Simulation summary

According to RPBE, RuCu2Al in P-3m1, trigonal (on the lattice of AgCu2Al) (remark: doubtful) has a ⟨v_F⟩ of 2.810 10⁵ m/s.
At the DFT (PBEsol) level, L11 PtCu in R-3m shows a ⟨v_F⟩ of 7.469 10⁵ m/s, a ħω_p (directional average) of 7.071 eV, a free-carrier plasma energy in the ab plane of 7.897 eV, an intraband plasma energy for polarisation parallel to the c axis of 5.028 eV, a ρ × λ (directional average) of 8.081 10⁻¹⁶ Ω m² and a resistivity–mean free path product in the basal plane of 6.625 10⁻¹⁶ Ω m².
At the DFT (PBE) level, hcp Mg in P63/mmc (remark: doubtful) shows a ⟨v_F⟩ of 9.236 10⁵ m/s.
At the DFT (PBEsol) level, alpha-Ca (at 3 GPa) shows a ⟨v_F⟩ of 3.014 10⁵ m/s, a Voigt–Reuss–Hill shear modulus of 8.22 GPa, a Hill-averaged Young's modulus of 22.31 GPa, an elastic tensor component C11 of 30.66 GPa, an elastic tensor component C12 of 23.93 GPa and an elastic tensor component C44 of 14.70 GPa. Experimentally, Ca (Fm-3m) at ambient pressure has a shear modulus of 7.9 GPa, a C11 of 27.8 GPa (inelastic neutron scattering), a C12 of 18 GPa and a C44 of 16 GPa. Experimentally, Ca (α (Cu type, fcc), Fm-3m) at ambient pressure has a Young's modulus of 19.6 GPa (348 K).